First-principles data

crystal  space group  case  measured  method  remark  result
O4 Ti1 Zr1  P2₁/c, #14  -  O4 Ti1 Zr1 (Pbcn): formation enthalpy -2024.1 kJ/mol (298 K)  PBEsol  -  formation enthalpy -3.26 eV per atom
B2 C2 Cd3 Sn3  P6̄m2, #187  +0.8% (0001) biaxial strain  -  r2SCAN  doubtful  density of states N(E) averaged over approximately EF ± 0.2 eV 0.207 states/eV per atom
Mo1 S2  -  isolated sheet  -  PBEsol  -  unit-cell edge length a 3.140 Å; average nearest-neighbor distance 2.391 Å; thickness d from the bottommost to the topmost atom 3.119 Å; shortest S–X distance (X in the first shell) 2.391 Å; largest S–ligand distance in the first coordination shell 2.391 Å
MoO₃-II  -  -  MoO3 (orthorhombic alpha-MoO3, Pnma): smallest direct gap 3.2 eV (nanostructure, diffuse reflectance spectroscopy)  optB88-vdW  -  calculated min. direct gap 2.691 eV
Li1 Na1 Se1  F4̄3m, #216  -2.25% (001) biaxial strain  -  PET-OMAD-S+D3(BJ) (machine-learned potential)  -  E_strain 4.243 meV/atom; mean in-plane stress σ∥ (positive = tensile) -1.475 GPa
C7 Nb3 Ta4  R3m, #160  -  -  vdW-DF-C09  doubtful: it includes the strain energy of another functional's geometry  formation enthalpy -0.73 eV per atom
Cu2 Ni1 Se3  P6̄m2, #187  -  -  r2SCAN  -  density of states N(E) averaged over approximately EF ± 0.4 eV 0.580 states/eV per atom; spin polarization near the Fermi level -40.34 %; largest atomic spin magnetic moment 0.844 Bohr magnetons
Mo1 Te4 W1  P6̄m2, #187  -0.8% (0001) biaxial strain  -  HSE06@PBE  -  calculated Eg 1.10 eV
Cr1 Sb2  Fdd2, #43  +3% (010) biaxial strain  unstrained Cr1 Sb2 (I4/mcm): saturation moment per atom 0.4 μB (saturation moment)  r2SCAN  -  magnetization M 0.00 μB per atom
Ag2 Cu1 Sn1  P2₁/m, #11  uniaxially strained by +0.5% along [001]  -  PBE  -  mean atomic volume 17.8 Å3/atom
ZnMn2Se4  Fd-3m  -  -  PBEsol  doubtful  density of states N(E) averaged over approximately EF ± 0.4 eV 0.525 states/eV per atom; spin polarization near the Fermi level 25.92 %
TaHfN  P4/nmm  -  -  PET-OMAD-S (machine-learned potential)  -  formation enthalpy -0.91 eV per atom
Si4GeCSn2  Cm  +1.5% biaxial strain in the (001) plane  -  TPSS  -  mean atomic volume 21.5 Å3/atom
Au3 Cs1 Se2  P3̄m1, #164  -  -  MACE-MPA-0+D3(BJ) (machine-learned potential)  doubtful: it relaxed to a cell whose proportions differ from the given one's by over 8%  lowest zone-centre optic mode frequency (negative when imaginary) 34.95 cm⁻¹
Co1 Fe3 Ni1 Pt1  P3m1, #156  under biaxial strain of -2.25% in the (0001) plane, other dimensions fixed  -  r2SCAN  -  density of states N(E) averaged over approximately EF ± 0.2 eV 0.564 states/eV per atom; spin polarization near the Fermi level -60.81 %; largest atomic spin magnetic moment 2.791 Bohr magnetons
Pt1 S3 Sb1  C2/m, #12  -  -  rev-vdW-DF2  -  mean atomic volume 21.0 Å3/atom
In1 N2 Sc1  P4/mmm, #123  uniaxially strained by +3% along [001]  -  HSE03  -  calculated min. direct gap 1.804 eV
Au3 Co3 Sn2  P6̄m2, #187  -1.5% (0001) biaxial strain  -  PBEsol  -  mean atomic volume 15.4 Å3/atom
La1 Lu1 O6 Sc2  P3̄m1, #164  +1% (0001) biaxial strain  -  HSE06  -  calculated min. direct gap 4.823 eV
D022 VPd₃  I4/mmm, #139  -  volume 14.34 Å³/atom (diffraction)  PBEsol  not the ground state  mean atomic volume 14.0 Å3/atom
Hf1 S4 Sn1  Cmmm, #65  uniaxially strained by +0.75% along [100]  -  rev-vdW-DF2  -  density of states N(E) averaged over approximately EF ± 0.2 eV 0.071 states/eV per atom
Ruddlesden–Popper Ca₃Mn₂O₇  Cmc2₁, #36  uniaxially strained by +1.5% along [001]  -  r2SCAN  -  orientationally averaged effective hole mass (harmonic average) 3.125 m₀; largest atomic spin magnetic moment 2.770 Bohr magnetons; E_strain 1.322 meV/atom; σ_uniaxial (tensile > 0) 2.765 GPa
Al1 As1 Ga1 P1  Pmm2, #25  uniaxially strained by -1.6% along [010]  -  PBEsol  doubtful  static relative permittivity 12.4
Ge1 Hf1 O4  P321, #150  P = 0.5 GPa  -  PBEsol  -  calculated Eg 3.73 eV
SnGeO4  Cmmm  +1.8% shear strain between [001] and [010]  -  MACE-MPA-0 (machine-learned potential)  -  E_strain 0.912 meV/atom; shear stress 1.460 GPa
ZnSnAl4O8  C2/m  -  -  PET-OMAD-S (machine-learned potential)  -  mean atomic volume 10.5 Å3/atom
CaMgS2  P4/mmm  on the lattice of SrMgS2  -  HSE06  -  calculated min. direct gap 2.696 eV
Zr2CuSe4  Fd-3m  +0.5% biaxial strain in the (110) plane  -  PET-OMAD-S (machine-learned potential)  -  mean atomic volume 22.5 Å3/atom
Ge1 Ir2 Mg1  Fm3̄m, #225  -  -  MS2  -  density of states N(E) averaged over approximately EF ± 0.2 eV 0.314 states/eV per atom; mean magnitude of the group velocity on the Fermi surface 3.203 10⁵ m/s
Ge2 Si3  R3̄m, #166  -  -  HSE06  -  calculated min. direct gap 1.566 eV
N5 Nb1 Zr4  R3̄m, #166  -  -  SevenNet-l3i5 (machine-learned potential)  without LO-TO splitting  top zone-centre optical mode 470 cm⁻¹
Fe1 Ni1 Ru2  C2/m, #12  +1.2% (001) biaxial strain  -  PBE  -  density of states N(E) averaged over approximately EF ± 0.2 eV 1.178 states/eV per atom; mean magnitude of the group velocity on the Fermi surface 3.489 10⁵ m/s; spin polarization near the Fermi level -6.48 %; largest atomic spin magnetic moment 2.178 Bohr magnetons